Calculations on S2I6O7Cl4 (P1) with r2SCAN+D4 yield a ΔEf of -0.61 eV atom⁻¹.

Calculations on Ca6PtCd3 (Immm) with r2SCAN yield a ρ of 4.30 g/cm3, an energy relative to competing phases of 46 meV per atom, an E_coh of 2.58 eV atom⁻¹ and an electronic density of states at the Fermi level N(EF) of 0.58 per eV per atom.

Calculations on LaB12 (Fm-3m) with PBE yield a ΔEf of -0.18 eV atom⁻¹.

With r2SCAN+U, we obtain for ScCrV2O6 (R3) an energy by which FM order is favored over the best competing order of -9 meV per magnetic atom.

With r2SCAN, we obtain for GdCrO3 (Pnma) a total magnetic moment per atom of 0.00 μ_B/atom.

With PBE, we obtain for HfIrGe (Pnma) a ΔEf of -0.81 eV atom⁻¹.

Calculations on YRuGe (P4/nmm) with PBE yield a ρ of 7.24 g/cm3, an E_coh of 5.59 eV atom⁻¹ and an electronic density of states at the Fermi level N(EF) of 0.71 per eV per atom.

With r2SCAN, we obtain for BaCdV2O6 (Fm-3m) an atomic volume of 11.5 Å3/atom.

Calculations on Ti2ZnB2 (P4/mbm) with r2SCAN yield an elastic shear modulus of 130 GPa and a Young modulus of 317 GPa.

Calculations on DyCuGe2 (Cmcm) with r2SCAN yield an energy released on O2 uptake of 10.24 eV per molecule and a relative mass taken up as O2 in the first step of 1.6 %.

With PBE, we obtain for YIrPtGa2 (P4/nmm) (spin polarisation off) a bulk modulus B0 of 135 GPa.

Calculations on KScBr4 (C2/c) with r2SCAN yield a total magnetic moment per atom of 0.00 μ_B/atom.

With r2SCAN, we obtain for ThRhSb (F-43m) an energy needed to release solid antimony of 1.53 eV per Sb atom and a first-stage gravimetric antimony release capacity of 26.7 %.

Calculations on CsMgAuSe2 (Cmme) with HSE06 yield a calculated band gap of 3.10 eV.

Calculations on SiB2O5 (C2) with diffusion Monte Carlo on cohesion (with LDA's fixed nodes) yield a cohesive energy E_coh from diffusion quantum Monte Carlo of 6.58 eV atom⁻¹.

With PBE, we obtain for Mn2VCl6 (R-3) a total magnetic moment per atom of 0.78 μ_B/atom.

Calculations on TlSbO3 (Fd-3m) with r2SCAN+rVV10 yield an atomic volume of 14.8 Å3/atom. Measurements on TlSbO3 (P6322) find a volume of 17.40 Å³/atom (diffraction).

Calculations on PbFeO(BO3) (Pnma) with r2SCAN+U yield a total magnetic moment per atom of 0.00 μ_B/atom.

With r2SCAN, we obtain for Rb3NiO2 (P3121) a ΔEf of -1.10 eV atom⁻¹.

Calculations on NbSBr (I-4m2) with r2SCAN+rVV10 yield a ΔEf of -1.25 eV atom⁻¹.

With r2SCAN, we obtain for CrVO3 (R-3) a largest site-resolved magnetic moment of 2.36 μB, a magnetization of 0.00 T and an energy by which FM order is favored over the best competing order of -45 meV per magnetic atom.

With r2SCAN+rVV10, we obtain for TaNCl2 (P21/m) an atomic volume of 24.4 Å3/atom.

With r2SCAN+U, we obtain for LiCrTiO4 (Imma) (element: Li) an E_hull after complete Li extraction of 219 meV per atom.

With r2SCAN, we obtain for TiV2P2S (P63/mmc) an atomic volume of 15.5 Å3/atom.

Calculations on URhGa5 (P4/mmm) with r2SCAN yield an atomic volume of 18.1 Å3/atom.

Calculations on Cs2SrCl4 (I4/mmm) with HSE06 yield a calculated direct band gap of 6.32 eV.

Calculations on NiAs-type MnO (P63/mmc) with r2SCAN yield an atomic volume of 10.8 Å3/atom. Experimentally, MnO (Fm-3m) has a volume of 10.97 Å³/atom (diffraction).

With r2SCAN+U+rVV10, we obtain for NbMoBr6 (P-31m) a calculated band gap of 0.41 eV.

With r2SCAN, we obtain for Fe2Al5 (C2/m) a ρ of 4.06 g/cm3, an energy relative to competing phases of 64 meV per atom, an E_coh of 4.07 eV atom⁻¹ and an electronic density of states at the Fermi level N(EF) of 0.51 per eV per atom. When Fe2Al5 (Cmcm) is measured, the density is 3.963 g/cm³ (X-ray).

With r2SCAN+rVV10, we obtain for Tl3AgICl3 (R3m) a total magnetic moment per atom of 0.00 μ_B/atom.

With r2SCAN+rVV10, we obtain for LiAgBi2Se4 (P-3m1) a total magnetic moment per atom of 0.00 μ_B/atom.

With PBE, we obtain for U2Ir3Zn14 (R-3m) an atomic volume of 16.2 Å3/atom.